Calculated properties

* rocksalt YN [Fm-3m, no. 225]: SCAN calculated lowest direct band-gap energy E_dir 1.008 eV; vs experiment: smallest direct gap = 1.45 eV (powder, optical absorption edge)
* zincblende InP [F-43m, no. 216], (110) slab, slab thickness = 4.2 Å: HSE06@PBE calculated lowest direct band-gap energy E_dir 2.470 eV; vs experiment: bulk InP (sphalerite, F-43m): band gap = 1.35 eV (at Γ)
* WS2 [P63/mmc, no. 194]: r2SCAN calculated lowest direct band-gap energy E_dir 1.968 eV; vs experiment: smallest direct gap = 1.98 eV (300 K, A exciton transition energy, exciton binding not added)
* wurtzite SiC, (10-10) slab, slab thickness 21.4 Å, H-passivated: GLLB-SC calculated lowest direct band-gap energy E_dir 4.465 eV; vs experiment: bulk SiC (3C, F-43m): smallest direct gap = 5.8 eV (X5v-X1c critical point transition, assigned with band calculation, reflectivity)
* 1T-SnSe2 [P-3m1, no. 164], free-standing 2D crystal, 5 ML: PBE+D3 calculated lowest direct band-gap energy E_dir 0.829 eV; vs experiment: bulk SnSe2 (P-3m1): smallest direct gap = 1.62 eV (optical measurement)
* PdSeS [Pca21, no. 29], (010) slab, slab thickness = 17.6 Å: HSE06 calculated lowest direct band-gap energy E_dir 0.779 eV; vs experiment: bulk PdSeS (alloy, Pbca): band gap = 0.65 eV
* B2NP [R3m]: PBEsol calculated lowest direct band-gap energy E_dir 1.393 eV
* Al2AsSb [R3m], (11-20) surface, 10.6 Å film: HSE06 calculated lowest direct band-gap energy E_dir 1.678 eV
* Bi2Sb2Se3STe2 [Pm], sheet, 1 layer: HSE06+D3(BJ) calculated lowest direct band-gap energy E_dir 1.814 eV
* ordered Ge0.25Si0.75 [Pmn21, no. 31], (010) slab, slab thickness 7.8 Å, H-passivated: HSE06@PBE calculated lowest direct band-gap energy E_dir 1.828 eV
* BiSnSbTe4 [R3m, no. 160], free-standing 2D crystal, 2 ML: LDA calculated lowest direct band-gap energy E_dir 0.408 eV
* GaInSSe [R3m, no. 160]: HSE06@PBE calculated lowest direct band-gap energy E_dir 1.332 eV
* β-cristobalite SiO2 [I-42d], (110) surface, 7.1 Å film: r2SCAN calculated lowest direct band-gap energy E_dir 4.164 eV; vs experiment: bulk SiO2 (P42/mnm): optical gap = 8.75 eV (single crystal, 290 K, optical absorption threshold)
* Sn2HfSe6 [C2/m, no. 12]: PBE0@PBE calculated lowest direct band-gap energy E_dir 1.767 eV
* MgS [P63mc], (10-10) surface, 7.0 Å film: HSE06@PBE calculated lowest direct band-gap energy E_dir 3.872 eV
* HfSSe [P3m1, no. 156], free-standing 2D crystal, 5 ML: HSE06@PBE calculated lowest direct band-gap energy E_dir 2.479 eV
* C [Fd-3m, no. 227], (111) slab, slab thickness 6.2 Å, H-passivated: HSE06@PBE calculated lowest direct band-gap energy E_dir 3.671 eV; vs experiment: bulk C (diamond, Fd-3m): smallest direct gap = 7.5 eV (approximate)
* HfO2, (001) surface slab, ~10 Å thick: PBEsol calculated lowest direct band-gap energy E_dir 3.650 eV
* ordered AlP0.5Sb0.5 [P3m1, no. 156], (11-20) slab, slab thickness = 10.2 Å: HSE06@PBE calculated lowest direct band-gap energy E_dir 1.853 eV
* Bi3SbTe6 [Pm, no. 6], free-standing 2D crystal, 1 monolayer: PBE+D3(BJ) calculated lowest direct band-gap energy E_dir 1.183 eV
* ordered Hf0.5Ti0.5O2 [P21/m, no. 11]: HSEsol calculated lowest direct band-gap energy E_dir 5.079 eV
* In4GaAs2Sb3 [Cm], (010) surface, 8.9 Å film: PBEsol calculated lowest direct band-gap energy E_dir 0.842 eV
* Li2Te, (111) surface slab, approx. thickness 11 Å, Na instead of the outermost Li: PBE calculated lowest direct band-gap energy E_dir 1.651 eV
* GeSc2Se2Te2 [Imm2, no. 44]: optB88-vdW calculated lowest direct band-gap energy E_dir 0.316 eV